{"formula": "fluorite-type PtAl2", "sg": "Fm-3m", "xc": "TM", "ΔE_f [eV per atom]": -0.72, "expt.": "formation enthalpy -252 kJ/mol (quoted from the de Boer and Pretorius compilations)"}
{"formula": "ordered PbSe0.5Te0.5", "sg": "I-42d", "xc": "r²SCAN", "ΔE_f [eV per atom]": -0.35}
{"formula": "AlAgMg2Te4", "sg": "I-42m", "xc": "PET-OMAD-S (machine-learned potential)", "ΔE_f [eV per atom]": -0.55}
{"formula": "SnGaZn4", "sg": "Pmmm", "xc": "PBEsol", "ΔE_f [eV per atom]": 0.10}
{"formula": "ZnRu3", "sg": "I4/mmm", "xc": "PBEsol", "ΔE_f [eV per atom]": 0.17}
{"formula": "Al2GaN2P", "sg": "Cm", "xc": "PET-MAD-S 1.6 (machine-learned potential)", "ΔE_f [eV per atom]": -0.88}
{"formula": "NbCaO3", "sg": "R3c", "xc": "LDA", "remark": "doubtful: it includes the strain energy of another functional's geometry", "ΔE_f [eV per atom]": -3.19}
{"formula": "Pb2Sc3", "sg": "R-3m", "xc": "PET-OMAD-S (machine-learned potential)", "ΔE_f [eV per atom]": -0.31}
{"formula": "CsLiZnSe2", "sg": "I-4m2", "xc": "rSCAN", "ΔE_f [eV per atom]": -1.26}
{"formula": "CoCaKH6", "sg": "F-43m", "xc": "PBEsol", "ΔE_f [eV per atom]": -0.41}
{"formula": "SnNi2", "sg": "Fd-3m", "xc": "r²SCAN", "ΔE_f [eV per atom]": 0.06}
{"formula": "PtTiZr2", "sg": "P4/mmm", "xc": "LDA", "ΔE_f [eV per atom]": -0.54}